Computed values

DFT-r2SCAN gives BaRu2O6 in P-31m (on the lattice of CaRu2O6) a mean distance to the nearest neighbour of 1.967 Å and a mean distance from the Ba site to its 6 nearest neighbours of 2.505 Å.
DFT-HSE06 predicts that KRhF6 in R-3 (at 20 GPa) (remark: doubtful) has a calculated band gap of 1.69 eV.
DFT-r2SCAN predicts that CaYCuZn in F-43m has a density of states within about 0.2 eV of the Fermi level of 0.624 states/eV per atom, a mean Fermi velocity of 4.987 10⁵ m/s, a Drude plasma energy (mean over directions) of 4.765 eV and a resistivity times mean free path, ρλ (mean over directions) of 12.89 10⁻¹⁶ Ω m².
HSE12 gives K2TeBr3Cl3 in Cm (remark: doubtful) a mean electron mass of 0.75 m_e.
DFT-PBEsol predicts that CsZnAs in P63/mmc has an elastic constant C13 of 8.98 GPa, an elastic constant C33 of 53.79 GPa, an elastic constant C44 of 14.58 GPa, a Poisson's ratio (Hill average) of 0.227, a longitudinal speed of sound in a polycrystal of 3.540 km/s and a transverse speed of sound in a polycrystal of 2.104 km/s.
DFT-HSE06 gives TiNbSi4 in F222 a volume of 14.2 Å³/atom.
DFT-r2SCAN predicts that ZrRu4Al3 in P4/mmm has an energy of formation of -0.74 eV/atom.
DFT (LDA) predicts that B5P2AsBi2 in C2 (at 10 GPa) has a volume of 13.6 Å³/atom.
DFT-PBEsol predicts that Ru4CuAl5 in P4/mmm has a density of states within about 0.2 eV of the Fermi level of 0.588 states/eV per atom, a shear modulus (Hill average) of 104.0 GPa, a Young's modulus (Hill average) of 265.3 GPa, an elastic constant C11 of 301.3 GPa, an elastic constant C12 of 153.9 GPa and an elastic constant C13 of 135.9 GPa.
DFT-HSE06 predicts that Ti3Si4C7 in R3m has a mean electron mass of 0.77 m_e.
HISS gives Li3UO4 in I4/mmm (+3% uniaxial strain along [100]) a calculated band gap of 5.16 eV.
DFT-PBEsol gives NaPCO in R-3 a volume of 16.1 Å³/atom.
SCAN+rVV10 gives CaPtH2 in R-3m a volume of 14.0 Å³/atom.
HSE12s predicts that ordered Sn0.5Ge1.5C in Cm (at 2 GPa) has a calculated band gap of 0.00 eV.
DFT-PBEsol gives Nb2Co in I4/mcm (-1.5% biaxial strain in the (110) plane) a volume of 14.9 Å³/atom.
r2SCAN+SOC predicts that Ca4PSbBr2 in P2/m has a volume of 29.6 Å³/atom.
DFT-r2SCAN gives Ti3Sn in Cmcm a lowest optical phonon at the zone centre (negative if imaginary) of 94.95 cm⁻¹.
PET-OMAD-S (machine-learned potential) gives Nb2V3Al in R-3m (biaxially strained by -2.4% in the (11-20) plane) (remark: without LO-TO splitting) a top optical phonon of 476 cm-1.
PET-OMAD-S (machine-learned potential) predicts that Sr2Nb2O7 in C2/m has a volume of 17.6 Å³/atom. Experimentally, Sr2Nb2O7 (Cmc21) has a volume of 13.58 Å³/atom (diffraction).
r2SCAN+D3(BJ) gives WTa2S5Te in P3m1 a lowest optical phonon at the zone centre (negative if imaginary) of 19.74 cm⁻¹.
DFT (LDA) gives WRuCo2 in I-4m2 a density of states within about 0.2 eV of the Fermi level of 1.326 states/eV per atom, a mean Fermi velocity of 2.468 10⁵ m/s, a spin polarisation near the Fermi level of 2.54 % and a largest spin moment on one atom of 0.592 μB.
DFT-PBEsol gives In2Ga5Sb7 in R3m a lattice constant a of 4.410 Å, a lattice constant c of 75.50 Å, a density of 5.604 g/cm³ and a mean distance to the nearest neighbour of 2.677 Å.
DFT-r2SCAN predicts that ZrNi4Au in F-43m has a lowest optical phonon at the zone centre (negative if imaginary) of 124.6 cm⁻¹.
DFT-r2SCAN predicts that ordered LiNbSe1.5S0.5 in P3m1 (+3% uniaxial deformation along [11-20], cell otherwise fixed) has a lowest optical phonon at the zone centre (negative if imaginary) of 44.45 cm⁻¹.
DFT-PBEsol predicts that AgNiP in P4/nmm has a volume of 13.8 Å³/atom.
r2SCAN+D3(BJ) predicts that La4C4SO3 in Cm has a mean electronic relative permittivity of 4.589 and a long-wavelength refractive index (mean over directions) of 2.142.
DFT-HSE06 predicts that Mg2Zn2SSe3 in P3m1 (+1% uniaxial strain along [11-20]) has a calculated band gap of 2.65 eV.
DFT-HSE06 gives KYSTe in R3m a lowest optical phonon at the zone centre (negative if imaginary) of 94.31 cm⁻¹.
DFT-r2SCAN predicts that B3N2P in Imm2 (biaxially strained by +1.2% in the (100) plane) has a volume of 7.9 Å³/atom.
PBEsol0 predicts that R-phase BiFeO3 (biaxially strained by -2% in the (0001) plane) has a lowest optical phonon at the zone centre (negative if imaginary) of 89.06 cm⁻¹.
DFT-PBEsol predicts that Zr2P2O in C2/m (-1% biaxial strain in the (100) plane) has a density of states within about 0.2 eV of the Fermi level of 0.176 states/eV per atom, an energy relative to the unstrained cell of 2.698 meV/atom and a mean in-plane stress, positive in tension of -2.409 GPa.
DFT-r2SCAN gives TaNiRhZn in I-4m2 a density of 12.39 g/cm³, a mean distance to the nearest neighbour of 2.657 Å, a lattice constant a of 3.883 Å, a lattice constant c of 7.252 Å and a mean distance from the Ni site to its 12 nearest neighbours of 2.686 Å.